Computed values

Hf3 In1 N4 (space group Pm3̄m, no. 221), neutral Va_Hf, 32-atom cell | DFT-PBEsol | near-Fermi-level density of states (DOS, window half-width ≈ 0.4 eV) 0.190 states/eV per atom
Ge1 Mg2 O6 Ti1 (space group R3, no. 146) | RPBE | hole effective mass (harmonic mean over directions) 1.660 m₀
A15 Nb₃Al, Zr_Nb, 4.17% Zr | DFT-r2SCAN | a 5.195 angstrom | average nearest-neighbor distance at the 14-coordinate dopant site 3.055 angstrom | relative variation of the volume per atom 0.854 %
galena (PbS) (space group Fm-3m), (110) surface, 4.2 Å film | DFT-HSE06 | calculated direct band gap 2.628 eV [observed: bulk PbS (rocksalt, Fm-3m): smallest direct gap = 0.41 eV (300 K)]
Pb2Bi2Te5 (space group P-3m1), Al substituting for Pb, 1 in 8 | rev-vdW-DF2 | calculated occupied-unoccupied gap 0.000 eV
Cu2 O1(111) slab (space group Pn3̄m, no. 224), 9.8 Å film | AM05 | γ_surf 0.95 J/m^2
Se1 Te1 Ti1 (space group P3m1, no. 156), two-dimensional crystal, 1 layer | PBE+D3(BJ) | energy of cleavage 0.57 J/m^2
C1 Hf2 N1 Ti2(010) slab (space group Cmmm, no. 65), 3.8 Å film | DFT-PBE | near-Fermi-level density of states (DOS, window half-width ≈ 0.2 eV) 1.109 states/eV per atom
rutile GeO2 (space group P42/mnm), Ti substituting for Ge, 1 in 8 | DFT-PBEsol | a 4.450 angstrom | c-axis lattice parameter 2.896 angstrom | average nearest-neighbor distance at the 6-coordinate dopant site 1.938 angstrom | relative variation of the volume per atom 1.433 %
C2 I2 La1 Y1 (space group Cm, no. 8), two-dimensional crystal, 2 layers | PBE+D3(BJ) (remark: doubtful) | E_vac − EF 4.56 eV
Cr1 N3 Ti1 Zr1(010) slab (space group Imm2, no. 44), 6.6 Å film | MACE-MPA-0 (machine-learned potential) | γ_surf 1.32 J/m^2
LaAg2In (space group Fm-3m) | DFT-r2SCAN | near-Fermi-level density of states (DOS, window half-width ≈ 0.4 eV) 0.411 states/eV per atom
Ir1 Pt1 Si2 (space group Pmn2₁, no. 31) | DFT-PBEsol | volume 14.5 Å3/atom
O2 Pt1 Zn1 (space group P4/nmm, no. 129), two-dimensional crystal, 2 layers | rev-vdW-DF2 | energy of cleavage 0.49 J/m^2
α-BiFeO₃, Pb_Bi, 1 in 6 | DFT-PBE | ΔE_sub 0.76 eV
Al1 Ga1 O3 (space group Cm, no. 8), P_O (next to 1 Al and 2 Ga), 5.56% P | HSE06@PBE (remark: doubtful) | calculated widest gap in the density of states around EF 1.869 eV [observed: Al1 Ga1 O3 (alloy, R-3c): band gap = 6.45 eV (film, XPS energy-loss onset)]
Ti4SiPd (space group P-6m2), (11-20) surface, 4.5 Å film | DFT-PBEsol (remark: doubtful: it includes the strain energy of another functional's geometry) | γ_surf 2.02 J/m^2
Ag1 Ni2 Sn1 (space group Fm3̄m, no. 225), Li_Ni, 1 in 16 | MACE-MPA-0 (machine-learned potential) | ΔE_sub -0.73 eV
Ge1 Mg1 O4 Zn1 (space group Imma, no. 74) | SevenNet-l3i5 (machine-learned potential) | polycrystalline shear modulus in the Voigt-Reuss-Hill approximation 75.57 GPa | Hill Young's modulus EH 196.1 GPa | highest Γ-point phonon frequency of the simulation cell 701.0 cm⁻¹
ordered In₀.₅Ga₀.₅As(112̄0) slab (space group P3m1, no. 156), 4.2 Å film | DFT-PBE | calculated direct band gap 1.755 eV [observed: bulk In0.5Ga0.5As (alloy, F-43m): band gap = 0.81 eV]
Nb1 S2, neutral Va_S in a sheet, 36-atom cell, S-rich | SevenNet-l3i5 (machine-learned potential) | formation energy E_f 2.02 eV
rutile MnF2 (space group P42/mnm), (001) surface, 6.6 Å film | PBEsol+U (remark: not the ground state) | EA 2.76 eV
Se1 Te1(100) slab (space group C2, no. 5), 16.5 Å film | DFT-PBE | calculated direct band gap 0.787 eV [observed: bulk Se0.5Te0.5 (alloy, P3121): optical gap = 0.75 eV (approximate, nominal composition, optical absorption)]
Ga3Al2As5 (space group R3m), (11-20) surface, 4.1 Å film | PBE+D3(BJ) | EA 3.45 eV